Computed values

Gd-211 (CuGd2BaO5) by revPBE+D3 => volume 14.1 Å³/atom [experimental value: volume 14.16 Å³/atom (diffraction)]
Cu3Ba2NaS5 (space group C2/m) by r2SCAN => volume 21.3 Å³/atom [experimental value: volume 21.35 Å³/atom (293 K, diffraction)]
Pt2Al3 (space group P-3m1) by HSE06 => volume 15.9 Å³/atom
MnBaO3 (space group P6_3mc) by PBE => volume 13.8 Å³/atom [experimental value: MnBaO3 (P63/mmc): volume 13.03 Å³/atom (diffraction)]
zinc-blende CdTe by PBE+D3 => volume 34.6 Å³/atom [experimental value: volume 34.01 Å³/atom (diffraction)]
marcasite FeTe2 (space group Pnnm) by rev-vdW-DF2 => volume 21.1 Å³/atom [experimental value: volume 21.44 Å³/atom (diffraction)]
W3Eu2O12 (space group C2/c) by PBE0 => volume 14.1 Å³/atom [experimental value: volume 13.89 Å³/atom (diffraction)]
SrIn2O4 (space group Pnma) by rVV10 => volume 13.9 Å³/atom [experimental value: volume 13.10 Å³/atom (diffraction)]